Formula; Symmetry; Case; Functional; Remark; Calculated band gap Eg [eV]; observed
CsNaCdS₂; I4̄m2, No. 119; -; HSE06; -; 2.72; -
BiInTe₂; R3̄m, No. 166; -; HSE06; -; 0.00; -
Li2SiOS2; Cmc21; -; HSE06; -; 4.79; -
SnIr2O6; P-31m; -; HSE06; -; 0.15; -
Ag₂₄NiSb₇O₃₂; C2, No. 5; -; HSE06; -; 0.67; -
MgCd24Be5Se30; C2; -; HSEsol; -; 1.89; -
Hf₇Zr(CN₂)₁₆; C2, No. 5; -; r²SCANh; -; 3.73; -
indium(III) nitride; F4̄3m, No. 216; start: HSE06; GW (G₀W₀@HSE06); -; 0.67; band gap = 0.61 eV (zincblende, direct)
CuAl₃As₂Te₂; P4̄m2, No. 115; -; HSE06; -; 1.59; -
LaPd3Pt2; Cmmm; -; LDA; -; 0.00; -
BaErAuTe₃; Cmcm, No. 63; -; HSE06; 4f levels left out; 1.15; -
CaSb₄Te₇; P3̄m1, No. 164; -; HSE06+D3; -; 0.45; -
HgSn₃SbP; Imm2, No. 44; -; HSE06; -; 0.00; -
Sr₁₆MnCr₇Sb₈O₄₈; I4/m, No. 87; -; HSE06; -; 2.58; -
In₃PTe₃; Pmn2₁, No. 31; start: HSE06; GW (G₀W₀@HSE06); -; 0.90; -
Cd₅Te₄Se; P3m1, No. 156; -; HSE06; -; 1.15; Cd5Te4Se (alloy, F-43m): band gap = 1.43 eV (photoluminescence)